DFT results

rhombohedral HfTiNi$_{3}$W (space group #160)
functional: WC
remark: doubtful: it includes the strain energy of another functional's geometry
formation energy per atom: -0.2 eV atom⁻¹

monoclinic MgAgGaTe$_{3}$ (space group #8)
functional: DFT-PBEsol
remark: doubtful: the gap is so narrow that the bands may be inverted
hole effective mass m$_{h}$* harmonically averaged over directions: 0.552 m_0

trigonal Zr$_{3}$PtS$_{3}$Se$_{5}$ (space group #156)
functional: rVV10
mean atomic volume: 24 Å^3/atom

orthorhombic ordered CdSe$_{0.6}$Te$_{0.4}$ (space group #44), constrained to the Hg$_{5}$Se$_{3}$Te$_{2}$ lattice
functional: M08-SO
calculated band gap E$_{g}$: 2.5 eV
measured: CdSe0.6Te0.4 (hexagonal, P63mc): band gap 1.55 eV (film, optical absorption)